Simulation summary

r2SCAN meta-GGA run on trigonal BaSr2RuSb2O6 (space group #156), under biaxial strain of +3% in the (0001) plane finished: D(E) averaged from about 0.4 eV below to about 0.4 eV above EF = 0.314 states/eV per atom, total energy per atom referenced to zero strain = 16.61 meV atom⁻¹, mean in-plane stress (negative in compression) = 5.385 GPa
vdW-DF-C09 run on hexagonal CaPtSe3 (space group #194) finished: D(E) averaged from about 0.2 eV below to about 0.2 eV above EF = 0.157 states/eV per atom
SG4 run on orthorhombic Au4AgIn (space group #65) finished: volume per atom = 17.6 Å³ per atom
DFT (PBEsol) run on hexagonal Zr3IrCoNiAl3 (space group #174), (0001) plane strained biaxially by +3.6%, remaining dimensions unchanged (remark: doubtful) finished: total energy per atom referenced to zero strain = 40.87 meV atom⁻¹
LAK run on rhombohedral LuBiC3N6 (space group #146), under biaxial strain of +1% in the (0001) plane (remark: doubtful) finished: directional harmonic mean hole mass ⟨1/mh*⟩⁻¹ = 1.944 m0
r2SCAN+rVV10 run on Ru2NiCu2Al5 (space group Cm) finished: volume per atom = 14.1 Å³ per atom
GLLB-SC run on triclinic C3Se8 (space group #2), at p = 2 GPa finished: calculated minimum direct energy gap = 1.828 eV
r2SCAN meta-GGA run on Hf4Pt3Pd (space group Pm) finished: cell parameter a = 5.420 Å, lattice constant b = 4.294 Å, unit cell dimension c = 6.722 Å, density = 15.68 g/cm^3, average nearest-neighbour interatomic distance = 2.749 Å, conventional unit cell angle β = 107.9 deg
DFT (PBEsol) run on tetragonal ZrHfSi (space group #139) finished: stiffness matrix element C33 = 295.2 GPa, stiffness matrix element C44 = 77.49 GPa, VRH Poisson's ratio = 0.283, vL (polycrystal) = 5.095 km/s, S-wave velocity of the polycrystalline material = 2.803 km/s, Debye characteristic temperature from elastic data = 350.3 K
PET-OMat-S (machine-learned potential) run on tetragonal NiZrGeAs (space group #129), shear strain of +2.25% between the [110] and [001] directions finished: total energy per atom referenced to zero strain = 2.202 meV atom⁻¹, shear stress = 1.938 GPa
HSE06 hybrid DFT run on cubic W3Au (space group #223), uniaxial [111] strain of -0.8% finished: volume per atom = 16.0 Å³ per atom
SCAN+rVV10 run on rhombohedral TiNBr (titanium nitride bromide) (space group #166), fixed ZrNBr cell finished: calculated bandgap = 1.16 eV
r2SCAN meta-GGA run on tetragonal Ta5Mn4Co (space group #123) finished: stiffness matrix element C33 = 444.4 GPa, stiffness matrix element C44 = 99.51 GPa, VRH Poisson's ratio = 0.291, vL (polycrystal) = 5.412 km/s, S-wave velocity of the polycrystalline material = 2.939 km/s, Debye characteristic temperature from elastic data = 403.3 K
PET-OMAD-S (machine-learned potential) run on monoclinic Mg2Ni2Si3 (space group #12), uniaxial [100] strain of -2% finished: volume per atom = 13.7 Å³ per atom
r2SCAN meta-GGA run on Ca3As2 (space group P63/mmc) finished: conduction-band effective mass = 0.25 m0
r2SCAN meta-GGA run on orthorhombic Ta3Nb2Al6 (space group #65) finished: formation energy = -0.25 eV per atom
HSE06 hybrid DFT run on cubic Mg4La4Li3CdIn4 (space group #215) finished: frequency of the lowest Γ-point optical mode (negative values denote imaginary frequencies) = 45.63 cm-1
B1WC run on monoclinic BaSrLaTaO6 (space group #8) finished: calculated minimum direct energy gap = 5.230 eV, median of the energy distribution of optical transitions = 9.607 eV
DFT (PBEsol) run on CrAg2 (space group I4/mmm) finished: formation energy = 0.44 eV per atom
r2SCAN+rVV10 run on monoclinic C5RuSe5 (space group #15), at p = 4 GPa finished: longest Se–X distance (X = first-shell neighbor) = 1.687 Å, ΔV/V = -20.30 %
DFT-LDA run on rhombohedral Bi2RuAlO6 (space group #148) finished: D(E) averaged from about 0.2 eV below to about 0.2 eV above EF = 0.503 states/eV per atom, degree of spin polarisation around EF = -73.19 %, largest local spin magnetic moment μ_spin = 0.633 μ_B
HSE06 hybrid DFT run on monoclinic Pb3CdSeTe3 (space group #8), (001) plane strained biaxially by +3%, remaining dimensions unchanged finished: calculated minimum direct energy gap = 1.325 eV
HSE06 hybrid DFT run on HfZrTaS6, 2D slab, isotropic in-plane strain of -1.2% finished: D(E) averaged from about 0.2 eV below to about 0.2 eV above EF = 0.210 states/eV per atom
MACE-MPA-0 (machine-learned potential) run on body-centered tetragonal niobium dioxide (space group #88) finished: volume per atom = 12.2 Å³ per atom [experiment: volume 11.59 Å³/atom (diffraction)]
HLE17 run on orthorhombic BeCdZnSe3 (space group #44) finished: conduction-band effective mass = 0.19 m0
r2SCAN meta-GGA run on V11Co (space group Immm), +2.4% uniaxial strain along [001] finished: D(E) averaged from about 0.4 eV below to about 0.4 eV above EF = 1.249 states/eV per atom, total energy per atom referenced to zero strain = 2.279 meV atom⁻¹, uniaxial stress (+ tensile, − compressive) = 1.777 GPa
HSE06 hybrid DFT run on tetragonal Cu2ZnGeTe4 (space group #82), uniaxial [001] strain of +1% finished: calculated minimum direct energy gap = 0.713 eV
HSEsol run on tetragonal Pt2CoNiGe2 (space group #115) finished: D(E) averaged from about 0.2 eV below to about 0.2 eV above EF = 0.262 states/eV per atom
r2SCAN meta-GGA run on Mo3Cr2 (space group P4/mmm), -1.2% uniaxial strain along [001] finished: D(E) averaged from about 0.2 eV below to about 0.2 eV above EF = 0.554 states/eV per atom, total energy per atom referenced to zero strain = 2.498 meV atom⁻¹, uniaxial stress (+ tensile, − compressive) = -5.071 GPa
MN12-SX run on cubic Cs3SO4F (space group #215) finished: conduction-band effective mass = 0.54 m0
PBEsol+U run on rhombohedral MnZrF6 (manganese hexafluorozirconate) (space group #148) finished: calculated bandgap = 4.55 eV
HSE06 hybrid DFT run on cubic PdAl2 (space group #225) finished: volume per atom = 17.1 Å³ per atom